[PBE] In5PAs4 (R3m), (11-20) surface, 8.7 Å film: electron affinity = 4.11 eV
[SevenNet-l3i5 (machine-learned potential)] FePtNi₂ (P-6m2, #187): E_f = 0.03 eV atom⁻¹
[PBE] Sn₃SiGe₂C₆ (010) (Cm, #8), 5.1 Å thick layer: WF = 4.81 eV
[PBE] W₄Ag (Fmmm, #69): E_f = 0.26 eV atom⁻¹
[revPBE] Al5P4As (I-4): computed bandgap energy = 1.65 eV
[PW91] ordered Ta₀.₄Nb₀.₆P (P-6m2, #187), neutral V_P (site 3 of 3), relative to the pure elements, supercell of 30 atoms (remark: doubtful: it includes the strain energy of another functional's geometry): defect formation energy = 3.58 eV
[PBEsol] Al4PAs3 (Pmm2), neutral P vacancy, 32-atom cell, from the pure elements: defect formation energy = 4.15 eV
[PBE] TaNb₂CN₂ (010) (Imm2, #44), 4.4 Å thick layer: density of electronic states g(E) within roughly 0.2 eV on either side of the Fermi level = 0.372 states/eV per atom
[LAK] ScMnSi (P-62m): density of electronic states g(E) within roughly 0.4 eV on either side of the Fermi level = 0.588 states/eV per atom, spin polarization ratio near the Fermi energy = -23.53 %, max. atomic spin moment ms = 2.998 μ_B
[r2SCAN] YScInN₃ (010) (Imm2, #44), 9.5 Å thick layer: average nearest-neighbor distance ⟨dNN⟩ = 2.276 Å, film thickness (nucleus to nucleus) = 7.124 Å, separation of the closest pair of atoms = 2.207 Å
[LDA] ordered Si₀.₅Ge₀.₅O₂ (P6₃mc, #186): E_f = -2.41 eV atom⁻¹
[PBEsol] TiMoN₂ (10-10) (P-3m1, #164), 7.4 Å thick layer: average nearest-neighbor distance ⟨dNN⟩ = 2.068 Å, film thickness (nucleus to nucleus) = 6.124 Å, separation of the closest pair of atoms = 1.982 Å
[PBE+D3] GaAl4As5 (I-4), (100) surface, 18.0 Å film: IP = 4.95 eV
[PBE] Au₄Cu (001) (C2/m, #12), 11.7 Å thick layer: average nearest-neighbor distance ⟨dNN⟩ = 2.702 Å, film thickness (nucleus to nucleus) = 9.807 Å, separation of the closest pair of atoms = 2.678 Å
[PBE] orthorhombic MgSiN₂ (100), 10.6 Å thick layer: electron affinity = 2.64 eV
[LDA] InGaAl₂N₄ (P-42m, #111), neutral Ga_In, supercell of 32 atoms: computed widest gap in the density of states around EF = 2.141 eV, computed highest occupied to lowest unoccupied eigenvalue gap = 2.141 eV
[PBEsol] AlZr₂NbO₈ (I-4, #82): cell volume per atom = 10.5 A^3/atom
[LDA] PtNiSi₂ (Pmc2₁, #26): cell volume per atom = 13.1 A^3/atom
[PBEsol] Ga₂AlAs₃ (11-20) (P3m1, #156), 10.1 Å thick layer: electron affinity = 4.41 eV
[PBEsol] MgSiO3 (C2/m), (001) surface, 11.0 Å film: computed min. direct gap = 2.684 eV; vs lab value: bulk MgSiO3 (enstatite, Pbca): band gap 8.8 eV (300 K, normal-incidence specular reflectance)
[PBE] LaCu2Si2 (I4/mmm), (100) surface, 4.1 Å film (remark: doubtful: it includes the strain energy of another functional's geometry): surface energy γ = 1.54 J/m2
[PET-MAD-S 1.6 (machine-learned potential)] L12 AuAg3 (Pm-3m), (111) surface, 4.7 Å film: surface energy γ = 0.92 J/m2
[RPBE] MgSnAs₂ (11-20) (R3m, #160), 8.7 Å thick layer: electron affinity = 4.35 eV
[PBE] Nb₂CTe (100) (Imm2, #44), 8.0 Å thick layer: density of electronic states g(E) within roughly 0.2 eV on either side of the Fermi level = 0.598 states/eV per atom
[LDA] CoNiSi₄ (100) (C2/m, #12), 12.4 Å thick layer: WF = 5.05 eV
[LDA] CsCl-type TlI (Pm-3m), (110) surface, 5.9 Å film: computed min. direct gap = 2.249 eV; vs lab value: bulk TlI (Cmcm): band gap 2.8 eV
[PBEsol] PtNiGe₂ (Pmn2₁, #31): density of electronic states g(E) within roughly 0.4 eV on either side of the Fermi level = 0.310 states/eV per atom
[PBEsol] SrSnO₃ (Imma, #74), Cl_O (3-fold site), site fraction 1/24 (remark: doubtful: it includes the strain energy of another functional's geometry): ΔE_sub = 3.20 eV
[PBE0@PBE] rock salt NaCl (110) (Fm-3m, #225), 14.1 Å thick layer: electron affinity = 1.34 eV; vs lab value: NaCl (Fm-3m): electron affinity 0.5 eV (single crystal, from Ag vacuum threshold minus Ag contact barrier, internal photoemission threshold)
[PBE+D3(BJ)] L-SbOF (Pnma): lattice parameter along the a axis = 8.725 Å, b lattice parameter = 4.121 Å, c-axis lattice parameter = 5.484 Å; vs lab value: a = 8.873, b = 4.099, c = 5.483 Å (diffraction, on the paper's own axes)
[PET-OMAD-S (machine-learned potential)] MgAl4 (P-1), (010) surface, 18.8 Å film (remark: doubtful): surface energy γ = 0.98 J/m2
[PBE] InHF₂ (P4/mmm, #123), O_F, x_O = 25% (remark: doubtful): max. atomic spin moment ms = 0.704 μ_B